Computed values

We ran PBE+D3 on luberoite (Pt₅Se₄) and found that its lattice constant a is 6.618 angstrom, its unit-cell parameter b is 4.620 angstrom, its c-axis lattice parameter is 11.135 angstrom and its lattice angle β is 101.48 degrees. Experiment gives Pt5Se4 (P21/c) a = 6.577, b = 4.61, c = 11.122 Å (X-ray diffraction, on the paper's own axes).
We ran DFT (r2SCAN) on PbCuAsS3 (Pmn21) and found that its lattice constant a is 7.640 angstrom, its unit-cell parameter b is 8.171 angstrom and its c-axis lattice parameter is 8.930 angstrom. Experimentally, it has a = 7.634, b = 8.076, c = 8.737 Å (diffraction, on the paper's own axes).
We ran PBE+D3 on Rb₂Zn₃Se₄O₁₂ (P2₁/c, No. 14) and found that its lattice constant a is 14.240 angstrom, its unit-cell parameter b is 7.079 angstrom, its c-axis lattice parameter is 14.701 angstrom and its lattice angle β is 93.89 degrees.
We ran PBE0 on GaBa₂Se₄ (P2₁/c, No. 14) and found that its lattice constant a is 13.290 angstrom, its unit-cell parameter b is 6.472 angstrom, its c-axis lattice parameter is 20.910 angstrom and its lattice angle β is 104.21 degrees. In the lab, GaBa2Se4 (P21/c) shows a = 13.239, b = 6.431, c = 20.643 Å (single crystal, single-crystal X-ray diffraction, on the paper's own axes).
We ran RPBE on chalcopyrite CuAlSe2 (I-42d) and found that its lattice constant a is 5.719 angstrom and its c-axis lattice parameter is 11.246 angstrom. In experiments on it, a = 5.617, c = 10.92 Å (chalcopyrite, 298 K).
We ran r²SCAN+rVV10 on L10 HgPt and found that its lattice constant a is 2.985 angstrom and its c-axis lattice parameter is 3.886 angstrom. In experiments on it, a = 2.971, c = 3.825 Å (diffraction).
We ran RPBE on CoLaGe₃ (I4mm, No. 107) and found that its lattice constant a is 4.400 angstrom and its c-axis lattice parameter is 10.020 angstrom. Measurements on CoLaGe3 (I4mm) find a = 4.351, c = 9.872 Å (tetragonal BaNiSn3 type, 300 K, powder X-ray diffraction).
When B2 RhSc is calculated with hybrid DFT (HSE06), the lattice constant a is 3.206 angstrom. Measurements on RhSc (Pm-3m) find a = 3.206 Å (experimental lattice constant quoted from earlier work).
We ran r²SCAN+rVV10 on Nb₂CaO₆ (Pbcn, No. 60) and found that its lattice constant a is 14.968 angstrom, its unit-cell parameter b is 5.726 angstrom and its c-axis lattice parameter is 5.206 angstrom. Measurements on it find a = 14.926, b = 5.752, c = 5.204 Å (diffraction, on the paper's own axes).
When terbium iron garnet (Fe₅Tb₃O₁₂) is calculated with revPBE, the lattice constant a is 12.545 angstrom. As measured, Fe5Tb3O12 (Ia-3d) has a = 12.436 Å (garnet, 298 K).
When Ni₅Pr (P6/mmm, No. 191) is calculated with DFT (PBEsol), the lattice constant a is 4.909 angstrom and the c-axis lattice parameter is 3.907 angstrom. When it is measured, a = 4.95, c = 3.97 Å (Zn5Ca type).
We ran AM05 on tetragonal VEuO₄ (I4₁/amd, No. 141) and found that its lattice constant a is 7.262 angstrom and its c-axis lattice parameter is 6.334 angstrom. As measured, it has a = 7.237, c = 6.367 Å (zircon).
We ran BLYP on VAlTe₂O₈ (P2₁/c, No. 14) and found that its lattice constant a is 8.672 angstrom, its unit-cell parameter b is 4.942 angstrom, its c-axis lattice parameter is 18.110 angstrom and its lattice angle β is 111.89 degrees. Experiment gives it a = 7.935 Å (298 K, X-ray diffraction, on the paper's own axes).
When Ba₂RbP₅O₁₅ (Pc, No. 7) is calculated with LAK, the lattice constant a is 8.693 angstrom, the unit-cell parameter b is 7.323 angstrom, the c-axis lattice parameter is 13.888 angstrom and the lattice angle β is 128.30 degrees.
We ran r²SCAN+D3 on AlOCl (Pmmn, No. 59) and found that its lattice constant a is 3.139 angstrom, its unit-cell parameter b is 3.611 angstrom and its c-axis lattice parameter is 7.795 angstrom. In the lab, it shows a = 3.61, b = 3.62, c = 7.67 Å (diffraction, on the paper's own axes).
When SnNb₂C MAX phase (P6₃/mmc, No. 194) is calculated with B3LYP, the lattice constant a is 3.299 angstrom and the c-axis lattice parameter is 13.796 angstrom. Experiment gives it a = 3.24, c = 13.8 Å (MAX phase).
When orthorhombic GaLaO₃ (Pnma, No. 62) is calculated with hybrid DFT (HSE06), the lattice constant a is 5.515 angstrom, the unit-cell parameter b is 7.787 angstrom and the c-axis lattice parameter is 5.505 angstrom. In experiments on GaLaO3 (Pnma), a = 3.89 Å (perovskite, on the paper's own axes).
We ran BLYP on B1 LaTe and found that its lattice constant a is 6.625 angstrom. Experiment gives it a = 6.429 Å (NaCl type).
We ran OFR2 on C54 TiSi₂ (Fddd, No. 70) and found that its lattice constant a is 4.766 angstrom, its unit-cell parameter b is 8.206 angstrom and its c-axis lattice parameter is 8.524 angstrom. Experiment gives it a = 4.8, b = 8.27, c = 8.55 Å (quoted from Rosenkranz and Frommeyer, on the paper's own axes).
We ran DFT (PBEsol) on L12 Pt₃Tm and found that its lattice constant a is 4.030 angstrom. In the lab, it shows a = 4.04 Å (diffraction).
When Fe3Al2Si3O12 (Ia-3d) is calculated with DFT (r2SCAN), the lattice constant a is 11.516 angstrom. As measured, it has a = 11.526 Å (almandine).
We ran DFT (PBEsol) on RbCu2VS4 (Ama2) and found that its lattice constant a is 7.308 angstrom, its unit-cell parameter b is 18.103 angstrom and its c-axis lattice parameter is 5.338 angstrom. Experimentally, it has a = 7.382, b = 18.187, c = 5.413 Å (293 K, diffraction, on the paper's own axes).
We ran BEEF-vdW on Lu₇CsSe₁₁ (Cmce, No. 64) and found that its lattice constant a is 16.189 angstrom, its unit-cell parameter b is 14.077 angstrom and its c-axis lattice parameter is 19.809 angstrom. In experiments on Lu7CsSe11 (Cmce), a = 15.849, b = 13.858, c = 19.509 Å (293 K, diffraction, on the paper's own axes).
When PdK₂Se₁₀ (Pbam, No. 55) is calculated with vdW-DF2, the lattice constant a is 8.662 angstrom, the unit-cell parameter b is 17.099 angstrom and the c-axis lattice parameter is 11.542 angstrom.